Task: estimate the PBEsol result for an atomically thin sheet of Ni2SeTe.
Answer: a-axis length 3.737 Å, average nearest-neighbor distance 2.338 Å, vertical distance between the top and bottom atoms 3.429 Å, min. Se–1NN distance 2.291 Å and longest Se–X distance (X = first-shell neighbor) 2.331 Å

Q: What does PBEsol+D3(BJ) give for wurtzite GaAs?
A: The cell volume per atom is 22.6 Å³/atom.
As measured, GaAs (F-43m) has a volume of 22.59 Å³/atom (diffraction).

Q: What does PBEsol give for Ni4GeSi3 [Pm]?
A: The ΔEf is -0.53 eV atom⁻¹.

Q: What does rVV10 give for CdSnO2 [P4mm]?
A: The calculated smallest direct gap is 1.216 eV.

Task: estimate the PBE result for NaO4I [F-43m].
Answer: mass per unit volume 2.486 g cm⁻³, average nearest-neighbor distance 2.099 Å, a-axis length 8.298 Å and ⟨d⟩ from the Na site to its 12 NNs 3.434 Å
As measured, NaO4I (scheelite type, I41/a) has a density of 4.174 g/cm³ (single crystal, X-ray density, X-ray diffraction).

Q: What does GFN1-xTB (tight binding) give for zinc-blende SiGe (under biaxial strain of +0.75% in the (001) plane) (remark: doubtful: the gap is so narrow that the bands may be inverted)?
A: The CBM effective mass is 0.32 mₑ.

Q: What does r2SCAN give for cubic Cs3AlF6 (-0.5% uniaxial deformation along [110]) (remark: without LO-TO splitting)?
A: The highest-frequency Γ mode without LO–TO splitting is 566 1/cm.

Task: estimate the r2SCAN result for an atomically thin sheet of InS (+0.75% in-plane uniaxial strain perpendicular to the shortest lattice vector).
Answer: E_vac − E_CBM 4.56 eV

Q: What does PET-OMat-S (machine-learned potential) give for Co3NiV8 [Pm-3m]?
A: The ΔEf is 0.37 eV atom⁻¹.

Task: estimate the PBE result for TiN [P63/mmc].
Answer: mass per unit volume 5.176 g cm⁻³, average nearest-neighbor distance 2.151 Å, a-axis length 2.974 Å, unit-cell edge length c 5.182 Å and ⟨d⟩ from the Ti site to its 6 NNs 2.151 Å
In the lab, TiN (face-centred cubic, Fm-3m) shows a density of 5.43 g/cm³.

Task: estimate the PBE result for Hf5SiN8 [I-4].
Answer: CBM effective mass 2.03 mₑ

Task: estimate the PBEsol result for an atomically thin sheet of TaSe2.
Answer: density of states within about 0.2 eV of the Fermi energy 0.609 states/eV per atom

Q: What does PBE give for Al4GaP4Sb [Cm] (under biaxial strain of -4.5% in the (001) plane)?
A: The strain energy is 38.18 meV atom⁻¹ and the average in-plane normal stress (+ tensile, − compressive) is -6.266 GPa.

Task: estimate the AM05 result for GaAlNAs [Pmm2] (cell parameters taken from GaAlNP).
Answer: density of states within about 0.2 eV of the Fermi energy 0.156 states/eV per atom and mean Fermi speed 3.863 10⁵ m/s

Q: What does PET-OMat-S (machine-learned potential) give for YB3O6 [Ibam] (+2.4% biaxial (100) strain at constant perpendicular cell length)?
A: The strain energy is 14.20 meV atom⁻¹ and the average in-plane normal stress (+ tensile, − compressive) is 8.771 GPa.

Q: What does LDA give for GeSiC2 [Amm2] (remark: doubtful: it includes the strain energy of another functional's geometry)?
A: The ΔEf is 0.63 eV atom⁻¹.

Q: What does SevenNet-l3i5 (machine-learned potential) give for monoclinic AlNbO4 [C2/m] (under biaxial strain of -3% in the (001) plane)?
A: The cell volume per atom is 11.8 Å³/atom.

Q: What does PBE give for VNbS4 [I-4m2] (remark: doubtful: it includes the strain energy of another functional's geometry)?
A: The ΔE (vs. Cmmm phase) is 91.70 meV atom⁻¹.

Q: What does PET-OMat-S (machine-learned potential) give for Co4HfZrSi4 [C2/m]?
A: The GH is 99.03 GPa and the isotropic Young's modulus in the Voigt–Reuss–Hill (VRH) scheme is 251.0 GPa.

Q: What does PBEsol give for InBN2 [Cm]?
A: The wavenumber of the lowest-lying optical phonon at the Brillouin zone centre (negative if imaginary) is 82.96 1/cm.

Q: What does PET-OMAD-S (machine-learned potential) give for cubic SrTiO3 [Pm-3m] (under biaxial strain of +1% in the (001) plane)?
A: The cell volume per atom is 11.9 Å³/atom.
When unstrained SrTiO3 (Pm-3m) is measured, the volume is 11.91 Å³/atom (diffraction).

Task: estimate the PBEsol result for a sheet of Sn2CO2 (+6% biaxial strain in its plane).
Answer: valence band maximum below the vacuum level 6.88 eV

Task: estimate the PBEsol result for Ge5Si3 [Cm] (+2% biaxial strain in the (001) plane).
Answer: calculated energy gap 0.00 eV

Q: What does WC give for MgMnSeTe [Pmm2]?
A: The orientationally averaged effective hole mass (harmonic average) is 0.850 mₑ and the maximum site-projected spin moment is 4.039 Bohr magnetons.

Task: estimate the PBEsol result for an atomically thin sheet of GaSb3SeTe5.
Answer: average nearest-neighbor distance 2.822 Å, vertical distance between the top and bottom atoms 7.486 Å, a-axis length 4.130 Å, b-axis lattice constant 7.142 Å and ⟨d⟩ from the Ga site to its 6 NNs 2.918 Å

Task: estimate the PBEsol result for SiO2 [P6222] (+0.5% biaxial strain in the (0001) plane).
Answer: a-axis length 5.112 Å, unit-cell edge length c 5.533 Å, mass per unit volume 2.391 g cm⁻³, average nearest-neighbor distance 1.618 Å, min. O–1NN distance 1.618 Å and longest O–X distance (X = first-shell neighbor) 1.618 Å
In the lab, unstrained SiO2 (β-quartz (high temperature), P6222) shows a = 4.999, c = 5.457 Å (high-temperature phase). In the lab, unstrained SiO2 (β-quartz, P6222) shows a density of 2.53 g/cm³.

Q: What does optB88-vdW give for GaBP2 [P-4m2]?
A: The orientationally averaged effective hole mass (harmonic average) is 0.247 mₑ.

Q: What does PBE give for MnP-type NiSi (+1.2% uniaxial deformation along [001])?
A: The longest Ni–X distance (X = first-shell neighbor) is 2.719 Å and the mean transverse normal strain is -0.403 %.

Q: What does LAK give for NaLaZr2O6 [Pmma]?
A: The CBM effective mass is 0.79 mₑ.

Q: What does rev-vdW-DF2 give for Co5Ge2Si3 [P4/mmm]?
A: The calculated energy gap is 0.00 eV.

Q: What does PET-OMAD-S (machine-learned potential) give for AlInN2 [R-3m]?
A: The cell volume per atom is 10.4 Å³/atom.

Q: What does PBEsol give for SrHCl [P63/mmc]?
A: The bulk modulus K is 38 GPa.